Computed values

| compound | space group | functional | remark | atomic volume [Å³/atom] | experimental value |
|---|---|---|---|---|---|
| TiV5S6 | P-31m, No. 162 | vdW-DF2 | - | 15.0 | - |
| MnFe2Co8Ni | Cmm2 | MEAM (force field) | - | 11.3 | - |
| rock-salt YN | Fm-3m | PET-OMat-S (machine-learned potential) | - | 14.7 | volume = 14.50 Å³/atom (diffraction) |
| Co3Ni | Pmmn, No. 59 | r2SCAN | - | 10.6 | - |
| K2NaCrH6 | Fm-3m | MACE-MPA-0+D3(BJ) (machine-learned potential) | - | 13.0 | - |
| PbN3Br | Pnma, No. 62 | PET-MAD-S 1.6 (machine-learned potential) | - | 19.1 | - |
| Ag4Al5 | P-1, No. 2 | PBEsol | - | 16.2 | - |
| Y6Cu6In2Ge | C2/m, No. 12 | PET-OMAD-S (machine-learned potential) | - | 20.0 | - |
| Pd8InGa2 | Immm, No. 71 | PET-OMAD-S (machine-learned potential) | - | 15.2 | - |
| ScTiPd6 | P4/mmm, No. 123 | PBEsol | - | 14.9 | - |
| monoclinic wolframite-type CuWO4 | P2/c | PBEsol | not the ground state | 10.7 | CuWO4 (P-1): volume = 11.02 Å³/atom (diffraction) |
| ordered Ga0.2Al0.8P0.4Sb0.4As0.2 | C2, No. 5 | PBEsol | - | 24.1 | - |